| crystal | space group | case | functional | remark | result | expt. |
|---|---|---|---|---|---|---|
| α-Sn | Fd-3m | (110) surface, 4.7 Å film, hydrogen-capped | r2SCAN | - | electron affinity χ 3.44 eV | - |
| ZrTiSeS5 | Pm | - | PBE+D3(BJ) | - | mean atomic volume 19.5 Å3/atom | - |
| beta-gallium(II) sulfide | P6_3/mmc | freestanding sheet, 2-layer-thick film | LDA | doubtful | reciprocal of the direction-averaged inverse hole effective mass 4.380 mₑ | - |
| Y2GeSiO7 | Cm | neutral O vacancy (site 5 of 5), 33-atom cell, from the pure elements | SevenNet-0 (machine-learned potential) | - | formation enthalpy 6.47 eV | - |
| GaAlNAs (11-20) | P3m1 | 5.4 Å thick | PBEsol | - | electron affinity χ 4.62 eV | - |
| GaAl2AsSb2 (11-20) | P3m1 | 6.4 Å thick | PBE | - | γ_surf 0.54 J/m^2 | - |
| WSeTe | R3m | freestanding sheet, 2-layer-thick film | PBE+D3(BJ) | doubtful | ionization potential (IP) 4.08 eV | - |
| TiVO4 | Cmmm | neutral native O interstitial, relative to the pure elements, supercell of 24 atoms | LDA | - | formation enthalpy 0.49 eV | - |
| Hg2SSe | P3m1 | (11-20) surface, 8.5 Å film | PBE+D3(BJ) | - | theoretical lowest direct band-gap energy E_dir 0.924 eV | - |
| WMoB | P3m1 | neutral B vacancy, relative to the pure elements, supercell of 27 atoms | r2SCAN | - | formation enthalpy 2.30 eV | - |
| ordered Si0.5Ge0.5 | I-4m2 | - | PBEsol | - | mean atomic volume 21.4 Å3/atom | - |
| rock-salt ytterbium telluride (001) | - | 6.2 Å thick | r²SCAN+D4 | 4f levels left out | electron affinity χ 2.86 eV | - |
| ZrTiMoSi6 | P2 | Y substituting for Zr, 1 in 4 | MACE-MPA-0 (machine-learned potential) | - | energy of substitution 1.35 eV | - |
| Li2TaNbO6 | R3 | neutral Li on the Nb site, 40-atom supercell | PBE | - | average nearest-neighbor outward relaxation at the defect site 0.134 angstrom; maximum atomic displacement in the host lattice 0.223 angstrom | - |
| β-silicon nitride | - | S-on-N substitution (site 2 of 2), 1/16 substitution | SevenNet-l3i5+D3(BJ) (machine-learned potential) | - | energy of substitution 3.22 eV | - |
| RuNiGe2 (010) | Pmn2_1 | 16.8 Å thick | MS2 | doubtful: it includes the strain energy of another functional's geometry | γ_surf 2.60 J/m^2 | - |
| CuAu-ordered GaP0.5As0.5 | P-4m2 | - | vdW-DF | - | theoretical largest E_g near the Fermi energy 1.284 eV; theoretical energy gap between occupied and unoccupied states 1.284 eV | GaP0.5As0.5 (alloy, F-43m): band gap 2.0 eV (300 K) |
| lithium iodide (LiI) | - | thin (110)-oriented layer, roughly 11 Å in thickness, outermost I sites occupied by H | PBE | - | ionization potential (IP) 4.07 eV | - |
| Cd2Hg2SeTe3 | P3m1 | - | PBEsol | - | mean atomic volume 33.1 Å3/atom | - |
| CoFe (110) | Pm-3m | 9.9 Å thick | r2SCAN | - | E_vac − E_F 4.95 eV | - |
| SiTiN2 (11-20) | R-3m | 5.6 Å thick | PBE | - | γ_surf 2.16 J/m^2 | - |
| VSn4S5Se5 | Cm | Cl substituting for S (site 5 of 5), 20% Cl | r2SCAN | - | total spin moment per cell 1.997 μ_B; maximum spin magnetic moment on a single atom 1.769 μ_B | - |
| Co2PdNi | Pmmm | (110) surface, 4.2 Å film | r2SCAN | doubtful: it includes the strain energy of another functional's geometry | γ_surf 1.82 J/m^2 | - |
| CeAsS | P4/nmm | Se-on-S substitution, x_Se = 25% | PBE | - | maximum spin magnetic moment on a single atom 0.590 μ_B; electronic DOS in a window of about ±0.4 eV centered on the Fermi energy 1.459 states/eV per atom; spin polarisation in the vicinity of the Fermi level 71.16 % | - |
| wurtzite CdTe | P63mc | (11-20) surface, 11.7 Å film | revPBE+D3(BJ) | - | electron affinity χ 3.40 eV | CdTe (cubic, F-43m): electron affinity 4.28 eV |
| Cs5KZnSe4 | Cc | - | PET-OMat-S (machine-learned potential) | - | G_H 7.31 GPa; aggregate Young's modulus Y (VRH) 18.83 GPa; highest Gamma-point phonon wavenumber of the calculated cell 149.8 cm-1; ΔH_mix relative to K6ZnSe4 (P63mc) and Cs6ZnSe4 (P63mc) 9.912 meV per atom; Voigt-Reuss-Hill Poisson ratio ν_VRH 0.289; longitudinal wave velocity of the polycrystalline aggregate 2.483 km/s | - |
| FeMoSi2 | P2_1 | - | PBEsol | - | closest atom–atom distance 2.260 angstrom | - |
| ZnAuGe2 (100) | Pmn2_1 | 4.0 Å thick | PBE | - | nearest-neighbor distance averaged over all atoms 2.565 angstrom; film thickness measured between the outermost atomic centers 3.027 angstrom; closest atom–atom distance 2.558 angstrom | - |
| In | Im-3m | (111) surface, 8.8 Å film | PBEsol | - | E_vac − E_F 3.93 eV | In (I4/mmm): work function 4.12 eV |
| NaTiO2 | R3m | neutral Ti vacancy, 28-atom supercell | r2SCAN | - | average nearest-neighbor outward relaxation at the defect site 0.178 angstrom; maximum atomic displacement in the host lattice 0.491 angstrom | - |
| TaC | P63mc | neutral C interstitial, 36-atom cell | PBE | - | electronic DOS in a window of about ±0.4 eV centered on the Fermi energy 0.383 states/eV per atom | - |
| lithium (Li) | P-3m1 | Ag at a substitutional site, 1/72 substitution | PBE | - | electronic DOS in a window of about ±0.4 eV centered on the Fermi energy 0.463 states/eV per atom | - |